Crystal & Space group & System & measured & Method & Remark & Result \\
\hline
MnTi$_{4}$ & #87 & - & - & DFT (r2SCAN) & - & cell volume per atom 15.6 Å³ per atom \\
MoFeMn$_{2}$O$_{6}$ & #1 & - & - & r2SCAN+U & - & cell volume per atom 11.0 Å³ per atom \\
NbRuGaO$_{6}$ & #30 & - & - & DFT (r2SCAN) & - & density 6.23 g/cm³; energy above the convex hull of competing phases 88 meV atom⁻¹; energy of cohesion 5.64 eV atom⁻¹ \\
FeSc & #140 & (110) face & - & DFT-PBEsol & - & E$_{vac}$ − E$_{F}$ 3.14 eV \\
WNiO$_{4}$ & #109 & - & - & r2SCAN+U & the magnetic order is undecided & net magnetic moment μ 0.33 μB/atom \\
Cu$_{4}$SrO$_{3}$ & #12 & - & - & DFT (r2SCAN) & - & formation enthalpy -1.10 eV atom⁻¹ \\
Ni$_{2}$GdO$_{4}$ & #227 & - & - & DFT (r2SCAN) & - & formation enthalpy -1.90 eV atom⁻¹ \\
TiGeMoO6 & Pna21 & - & - & r2SCAN+U & - & net magnetic moment μ 0.00 μB/atom \\
TlLiBr$_{4}$ & #82 & (213) face & - & r2SCAN+rVV10 & - & E$_{surf}$ 0.22 J/m^2 \\
ReHgO$_{3}$ & #129 & - & - & r2SCAN+rVV10 & - & net magnetic moment μ 0.00 μB/atom \\
BiMo2O7 & P4/nbm & - & - & r2SCAN+rVV10 & - & formation enthalpy -1.86 eV atom⁻¹ \\
FeCsSiO$_{4}$ & #173 & - & - & hybrid DFT (HSE06) & - & calculated direct gap E$_{g}$^dir 4.61 eV \\
BiInO3 & Pnma & no spin & BiInO3 (Pna21): volume = 13.99 Å³/atom (diffraction) & DFT (r2SCAN) & - & cell volume per atom 14.5 Å³ per atom \\
GaZnPt$_{2}$ & #139 & - & - & DFT (r2SCAN) & - & formation enthalpy -0.61 eV atom⁻¹ \\
Ir$_{2}$CoS$_{5}$ & #15 & - & - & HSE06+D3 & - & formation enthalpy -0.58 eV atom⁻¹ \\
CrInO$_{3}$ & #62 & - & - & DFT (r2SCAN) & - & formation enthalpy -2.10 eV atom⁻¹ \\
Be$_{2}$O$_{7}$N$_{2}$ & #205 & - & - & hybrid DFT (HSE06) & - & calculated energy gap 3.26 eV \\
WMn$_{2}$O$_{6}$ & #8 & - & - & r2SCAN+U & - & net magnetisation per magnetic atom with non-collinear spins allowed 4.00 Bohr magnetons \\
SnGeO & #40 & - & - & r2SCAN+rVV10 & - & formation enthalpy -0.91 eV atom⁻¹ \\
Sc$_{4}$MgON$_{4}$ & #87 & - & - & DFT (r2SCAN) & - & density 4.12 g/cm³; energy above the convex hull of competing phases 56 meV atom⁻¹; energy of cohesion 6.26 eV atom⁻¹ \\
InMo2N3 & P-6m2 & - & - & r2SCAN+rVV10 & - & cell volume per atom 11.7 Å³ per atom \\
Ir$_{2}$Zr$_{7}$B$_{10}$ & #65 & - & - & DFT (r2SCAN) & - & cell volume per atom 11.8 Å³ per atom \\
(101) GaMoN$_{4}$Zn$_{2}$ surface & Pmn2$_{1}$ & - & - & DFT (r2SCAN) & - & E$_{surf}$ 0.86 J/m^2 \\
FeCaO$_{2}$ & #11 & - & - & PBEsol+DMFT at 600 K, paramagnetic & - & largest instantaneous local magnetic moment along one axis from DMFT 3.88 Bohr magnetons; maximum persistent local moment μ$_{loc}$ (one Cartesian component, paramagnetic DMFT) 3.86 Bohr magnetons; PM-phase electronic gap within DMFT 3.0 eV \\